First-principles data

ulexite (NaCaB5O6(OH)6·5H2O) by optB86b-vdW → mean atomic volume 8.3 A^3/atom; vs experimental value: volume 8.61 Å³/atom (diffraction)
Eu2W3O12 (C2/c) by HSEsol (remark: of the electrons alone, at long wavelengths) → optical index n 1.95, n_max − n_min 0.0405
Mn2BaP2 (I4/mmm) by vdW-DF2 → stiffness matrix element C33 82.5 GPa, stiffness matrix element C44 22.1 GPa, stiffness matrix element C66 32.7 GPa
spinel V2CuS4 by vdW-DF-cx (remark: in its own antiferromagnetic order) → magnetic moment per atom 0.00 μB/atom
PdErSb (F-43m) by BEEF-vdW → E_form -1.05 eV per atom
Ru2Gd (P63/mmc) by revPBE → E_form -0.25 eV per atom; vs experimental value: formation enthalpy -65.1 kJ/mol (powder, direct synthesis calorimetry)
Eu2O6S (C2/c) by PBE0 → mean atomic volume 12.4 A^3/atom; vs experimental value: volume 12.36 Å³/atom (diffraction)
AuRbCl4 (C2/c), structure relaxed with r2SCAN+rVV10 by HSE06 hybrid DFT → calculated E_gap 3.18 eV; vs experimental value: optical gap 2.37 eV (layered ABX4 type, monoclinic, powder absorption spectroscopy)
CoS2 (Pa-3) by optB88-vdW → calculated E_gap 0.00 eV; vs experimental value: band gap 0 eV (a metal, no gap)
rock-salt EuSe by HSE06+D3 → static relative permittivity 12.7; vs experimental value: static permittivity 9.4
scheelite-type MoPbO4 by BEEF-vdW → compression modulus 60 GPa; vs experimental value: bulk modulus 64 GPa (scheelite type, high-pressure unit-cell compression)
Nb2Sr2O7 (Cmc21) by r2SCAN0 → unit cell dimension a 3.937 Å, unit-cell parameter b 26.804 Å, c 5.698 Å; vs experimental value: a = 3.933, b = 26.726, c = 5.683 Å (on the paper's own axes)
RbCaF3 (Pm-3m) by revTPSS → compression modulus 48 GPa; vs experimental value: bulk modulus 50 GPa (295 K, high-pressure neutron powder diffraction)
PbBiO2Cl (Cmcm) by PBE+D3 → calculated minimum vertical gap between the valence and conduction bands 2.05 eV; vs experimental value: optical gap 2.45 eV (at an unstated temperature, by diffuse reflectance, on a powder)
pyrochlore Os2KO6 by r2SCAN0 → spin moment per Os atom 1.07 μ_B
C-type La2O3 by DFT (PBEsol) → E_form -3.47 eV per atom; vs experimental value: La2O3 (P-3m1): formation enthalpy -1797 kJ/mol
olivine-type Cd2GeO4 (Pnma), geometry optimized with r2SCAN by G0W0@r2SCAN → calculated minimum vertical gap between the valence and conduction bands 3.27 eV
cubic TiEuO3 by optB86b-vdW (remark: in its own antiferromagnetic order) → magnetic moment per atom 0.00 μB/atom; vs experimental value: TiEuO3 (perovskite, slightly tetragonal at low temperature, I4/mcm): saturation moment per atom 1.346 μB (powder, SQUID magnetometry)
FeErO3 orthoferrite by RPBE (remark: in its own antiferromagnetic order; 4f moments left out) → magnetic moment per atom 0.00 μB/atom
CrPbO4 (P21/c) by PBE+U → calculated E_gap 1.94 eV; vs experimental value: band gap 2.3 eV
Li2GeO3 (Cmc21) by r2SCAN meta-GGA → E_form -2.13 eV per atom
Cu2ZnSnSe4 (I-42m), on the r2SCAN structure by HSE06 with spin-orbit coupling → calculated minimum vertical gap between the valence and conduction bands 0.53 eV; vs experimental value: Cu2ZnSnSe4 (I-4): band gap 1.05 eV (single crystal, electrolyte electroreflectance)
L10 FePt (P4/mmm) by r2SCAN+D3 → mean atomic volume 13.7 A^3/atom; vs experimental value: volume 13.70 Å³/atom (diffraction)
Ca4GdO10B3 (Cm) by r2SCAN meta-GGA → E_form -3.22 eV per atom